First-principles data

Compound; Space group; System; Theory; Remark; Result; expt.
tetragonal Ca2 Fe1 Li1 N2; P4_2/mnm, tetragonal; -; HSE06; -; calculated least direct gap 1.96 eV; -
monoclinic Nd2 Ni1 O6 Ru1; P2_1/c, monoclinic; -; r2SCAN; -; "density 7.54 g/cm³; energy above competing phases -14 meV/atom"; -
rhombohedral Al1 Cd1 S1 Sb1; R3m, rhombohedral; -; r2SCAN; -; formation energy -0.58 eV/atom; -
ZrTi2Co3; P4/mmm; (213) surface; r2SCAN; -; surface energy 2.40 J/m2; -
monoclinic Hg1 Se3 Zn2; Cc, monoclinic; -; r2SCAN; -; net magnetic moment 0.00 μB/atom; -
orthorhombic Ge1 Nb3 Te6; Pnma, orthorhombic; -; r2SCAN+rVV10; the magnetic order is undecided; "largest atomic moment 0.18 μB; magnetisation 0.00 T; size of the spin polarisation at Fermi level 0.00 %; lead of parallel spins over the best other order -3 meV per magnetic atom"; -
orthorhombic Pt5 Sc6; Immm, orthorhombic; -; r2SCAN+rVV10; -; volume 18.6 Å³/atom; -
monoclinic Mg1 Mo2 O7; P2_1/c, monoclinic; F interstitial defect (F_i); the study of a defect (r2SCAN, against HSE06's band edges); -; "defect's formation energy in mid-gap, under the growth that favours it 1.73 eV; interstitial's formation energy in mid-gap, from its element -1.23 eV"; -
orthorhombic Be2 Mg1 Te3; Cmc2_1, orthorhombic; (100)-oriented surface; r2SCAN+rVV10; -; surface energy 0.44 J/m2; -
monoclinic Fe2 O5 P1; C2/c, monoclinic; -; HSE06; -; "largest atomic moment 3.96 μB; magnetisation 0.00 T; lead of parallel spins over the best other order -55 meV per magnetic atom"; Fe2 O5 P1 (Pnma): ordered moment = 4.22 μB (for Fe, the larger of two iron sites, at 12.1 K)
monoclinic Ga15 Ge4 Rh1 Sb8 Te4; Cm, monoclinic; (311)-oriented surface; r2SCAN; -; surface energy 0.59 J/m2; -
tetragonal Cd1 Hg7 Mg8 S32 Zn16; P-42m, tetragonal; -; r2SCANh; -; "calculated band gap with spin-orbit coupling 2.73 eV; density 4.52 g/cm³; energy above competing phases 28 meV/atom"; -
trigonal Ca1 O6 Pd1 Te1; P-31c, trigonal; (0001)-oriented surface; r2SCAN; -; ionization energy 4.85 eV; -
C36 TaCo2; P63/mmc; (0001) surface; r2SCAN; -; adsorption energy of F by r2SCAN -2.075 eV; -
CdHfN2; P3m1; -; r2SCAN; -; bulk modulus 181 GPa; -
orthorhombic As3 Ni5 Sr1; Cmcm, orthorhombic; (001)-oriented surface; RPA, on RPBE's structures; -; adsorption energy of CO in the RPA -1.41 eV; -